Computed values

Crystal, Symmetry, System, Theory, Remark, Result, experiment
La2CoSnO6, "P4/mmm, tetragonal", at 6 GPa, DFT (PBEsol), -, cell length a 3.899 Å; unit cell dimension c 7.837 Å; crystal density 7.688 g/cc; average nearest-neighbor distance 2.060 Å; shortest Co nearest-neighbour distance 1.897 Å; largest Co–ligand distance in the first coordination shell 1.949 Å, -
TaMo2ReS8, "P-6m2, hexagonal", -, PBE+D3(BJ), -, electronic DOS in a window of about ±0.4 eV centered on the Fermi energy 0.392 states/eV per atom, -
SrZn2Si2, P-3m1, -, optB86b-vdW, -, enthalpy of formation -0.10 eV atom⁻¹, -
VMo3P4, "Pmm2, orthorhombic", -, DFT (PBEsol), -, electronic DOS in a window of about ±0.2 eV centered on the Fermi energy 0.551 states/eV per atom, -
orthorhombic CsAgCl2, -, -, DFT (PBE), -, calculated E_g 2.35 eV, "optical gap = 4.38 eV (powder, indirect, microcrystals grown with NaCl additive (Na/Ag = 0.5), Tauc plot)"
K2OsCl5Br, "I4mm, tetragonal", -, DFT (PBE), -, magnetic moment 0.22 μB/atom, -
TaCrCN, R3m, -, SevenNet-l3i5 (machine-learned potential), -, volume per atom 10.1 Å³ per atom, -
LaNbO4, P-4m2, -, DFT (PBE), -, calculated E_g^dir 1.998 eV, "LaNbO4 (C2/c): optical gap = 4.35 eV (from a fit that allows for excitons, at an unstated temperature, by diffuse reflectance, on a powder)"
CsCl-type LaIn, Pm-3m, -, SevenNet-0 (machine-learned potential), -, modulus of rigidity (Hill average) 5.37 GPa; Young's modulus E in the Hill approximation 15.50 GPa; elastic constant C11 46.78 GPa; elastic constant C12 44.05 GPa; elastic constant C44 12.13 GPa; Voigt-Reuss-Hill Poisson ratio ν_VRH 0.443, -
FeCo3, "P4/mmm, tetragonal", (100) plane strained biaxially by -1%, PET-OMat-S (machine-learned potential), -, E(ε) − E(0) 2.275 meV/atom; mean in-plane stress σ_∥ (positive = tensile) -3.292 GPa, -
tungsten disulfide, -, "free-standing 2D crystal, biaxially strained in plane by +1%", DFT (PBE), without LO-TO splitting, maximum zone-center phonon frequency (no LO-TO splitting) 421 cm⁻¹, -
alpha-NaH2N, "Fddd, orthorhombic", +4.5% [001] uniaxial strain, DFT (PBEsol), -, cell length a 7.807 Å; b 8.870 Å; unit cell dimension c 10.59 Å; crystal density 1.413 g/cc; average nearest-neighbor distance 1.382 Å; shortest N nearest-neighbour distance 1.035 Å, "NaH2N (Fddd): a = 8.061, b = 8.949, c = 10.456 Å (diffraction, on the paper's own axes); unstrained NaH2N (orthorhombic, Fddd): density = 1.39 g/cm³"
calcium chromate, "I41/amd, tetragonal", -, revPBE, -, electron effective mass 1.49 m0, -
ZnBi2O6, "Pmn21, orthorhombic", -1.2% [010] uniaxial strain, MACE-MPA-0 (machine-learned potential), -, "E(ε) − E(0) 0.533 meV/atom; uniaxial stress (+ tensile, − compressive) -1.002 GPa", -
monoclinic lithium zirconate, "C2/c, monoclinic", (001) plane strained biaxially by -1%, DFT (PBE), -, cell length a 5.400 Å; b 8.985 Å; unit cell dimension c 5.454 Å; crystal density 4.150 g/cc; average nearest-neighbor distance 2.077 Å; shortest Li nearest-neighbour distance 2.053 Å, "Li2ZrO3 (C2/c): a = 5.427, b = 9.031, c = 5.423 Å (powder X-ray diffraction, on the paper's own axes); unstrained Li2ZrO3 (C2/c): density = 4.15 g/cm³"
CsCu2Br3, "Cmcm, orthorhombic", -0.5% [010] uniaxial strain, r2SCAN meta-GGA, -, largest Cs–ligand distance in the first coordination shell 3.841 Å; mean transverse strain ε_trans 0.140 %, -